{"compound": "trigonal FeTiS2", "space_group": "P-3m1, trigonal", "method": "LAK", "remark": "doubtful", "net spin moment [μB per atom]": 0.57}
{"compound": "monoclinic MoW2Si6", "space_group": "C2/m, monoclinic", "system": "(100) slab, slab thickness = 3.9 Å", "method": "r2SCAN meta-GGA", "work function Φ [eV]": 4.79}
{"compound": "trigonal TaK3Sb2O9", "space_group": "P-3m1, trigonal", "system": "neutral oxygen vacancy (next to 2 Sb), 30-atom host supercell", "method": "DFT-LDA", "average nearest-neighbor outward relaxation at the defect site [Å]": -0.030, "maximum host-atom displacement Δr_max [Å]": 0.099}
{"compound": "trigonal Ta2CN", "space_group": "P3m1, trigonal", "system": "neutral tantalum vacancy (next to 3 C and 1 N), 36-atom supercell, elemental reference states", "method": "r2SCAN+D3(BJ)", "formation enthalpy [eV]": 3.37}
{"compound": "tetragonal NiLaBN", "space_group": "P4/nmm, tetragonal", "system": "substitutional zinc impurity at the nickel site, 1 of 8 replaced", "method": "r2SCAN meta-GGA", "remark": "doubtful: it includes the strain energy of another functional's geometry", "ΔE_sub [eV]": 1.11}
{"compound": "ZnTe", "system": "(10-10) film, about 11 Å thick, with Se for the outermost Te", "method": "HSE06@PBE", "theoretical band gap [eV]": 2.20}
{"compound": "trigonal Zn2CdO3", "space_group": "P3m1, trigonal", "system": "substitutional gallium impurity at the cadmium site, 1 of 4 replaced", "method": "DFT (PBE)", "ΔE_sub [eV]": -1.99}
{"compound": "tetragonal GeScBiTe4", "space_group": "I-4m2, tetragonal", "method": "DFT (PBEsol)", "volume [Å³ per atom]": 30.6}
{"compound": "hexagonal ordered Mg1.5Zn0.5In", "space_group": "P-62m, hexagonal", "system": "neutral indium vacancy, 36-atom host supercell", "method": "RPBE", "density of states within about 0.4 eV of the Fermi energy [states/eV per atom]": 0.406}
{"compound": "monoclinic In3GaSc2N6", "space_group": "C2/m, monoclinic", "method": "PET-OMAD-S+D3(BJ) (machine-learned potential)", "aggregate shear-wave velocity VS [km s⁻¹]": 3.849, "θD from elastic constants [K]": 568.3}
{"compound": "monoclinic Ge8S2Se3Te3", "space_group": "Pm, monoclinic", "system": "neutral germanium vacancy (site 5 of 8), 32-atom host supercell", "method": "rVV10", "average nearest-neighbor outward relaxation at the defect site [Å]": 0.386, "maximum host-atom displacement Δr_max [Å]": 1.117}
{"compound": "Al2Cu", "space_group": "P-3m1", "system": "neutral Al-on-Cu antisite, 27-atom cell, Al-rich", "method": "DFT (PBEsol)", "remark": "doubtful", "formation enthalpy [eV]": 0.24}
{"compound": "tetragonal VScSr2O6", "space_group": "I4/m, tetragonal", "system": "neutral oxygen vacancy (6-fold site), 30-atom supercell, elemental reference states", "method": "DFT (PBE)", "formation enthalpy [eV]": 3.65}
{"compound": "orthorhombic ordered HgSe0.5Te0.5", "space_group": "Pmc2_1, orthorhombic", "system": "(010) slab, slab thickness = 7.7 Å", "method": "PBE+D4", "theoretical lowest direct bandgap [eV]": 0.443}
{"compound": "trigonal Sn2CuAu", "space_group": "P-3m1, trigonal", "method": "PET-MAD-S 1.6 (machine-learned potential)", "E_f [eV atom⁻¹]": -0.07}
{"compound": "monoclinic ordered GeS0.5Se0.5", "space_group": "P2_1/m, monoclinic", "system": "sheet, thickness 1 layer", "method": "DFT-LDA", "ionization potential (IP) [eV]": 4.93, "experiment": "GeS0.5Se0.5 (alloy, Pnma): ionisation energy 5.6 eV (XPS)"}
{"compound": "monoclinic Ga3InPSb3", "space_group": "Cm, monoclinic", "method": "DFT (PBEsol)", "density of states within about 0.4 eV of the Fermi energy [states/eV per atom]": 0.073, "formation energy referenced to the Cm phases of In4PSb3 and Ga4PSb3 [meV/atom]": 27.22}
{"compound": "orthorhombic SnMg2S3", "space_group": "Immm, orthorhombic", "system": "neutral sulfur vacancy (site 2 of 2), 30-atom supercell, elemental reference states", "method": "DFT (PBEsol)", "formation enthalpy [eV]": 3.01}
{"compound": "rhombohedral ordered CdS0.5Se0.5", "space_group": "R3m, rhombohedral", "system": "substitutional phosphorus impurity at the sulfur site, 1 of 7 replaced", "method": "DFT (PBEsol)", "unit-cell parameter a [Å]": 4.206, "lattice parameter c [Å]": 20.59, "average distance from the dopant site to its 4 nearest neighbors [Å]": 2.488, "ΔV_atom/V_atom [%]": -0.001}
{"compound": "orthorhombic ZnMn2S3", "space_group": "Immm, orthorhombic", "system": "(001) slab, slab thickness = 5.3 Å", "method": "DFT (PBEsol)", "remark": "not the ground state", "work function Φ [eV]": 4.63}
{"compound": "cubic FeSi2", "space_group": "Fm-3m, cubic", "system": "(111) slab, slab thickness = 12.4 Å", "method": "DFT (PBE)", "work function Φ [eV]": 5.00, "experiment": "FeSi2 (Cmce): work function 4.7 eV (film, ultraviolet photoelectron spectroscopy)"}
{"compound": "hexagonal In5Ta6", "space_group": "P6_3/mmc, hexagonal", "system": "substitutional silver impurity at the indium site (next to 9 Ta), 1 of 20 replaced", "method": "r2SCAN+rVV10", "density of states within about 0.4 eV of the Fermi energy [states/eV per atom]": 0.493}
{"compound": "orthorhombic WTa", "space_group": "Cmmm, orthorhombic", "system": "(100) slab, slab thickness = 14.4 Å", "method": "PET-OMat-S (machine-learned potential)", "surface formation energy [J/m2]": 3.29}
{"compound": "monoclinic As2Se3", "space_group": "C2/m, monoclinic", "system": "sheet, thickness 1 layer", "method": "PBE+D3(BJ)", "theoretical band gap [eV]": 0.76, "experiment": "bulk As2Se3 (amorphous): optical gap 1.73 eV (optical absorption and reflectivity)"}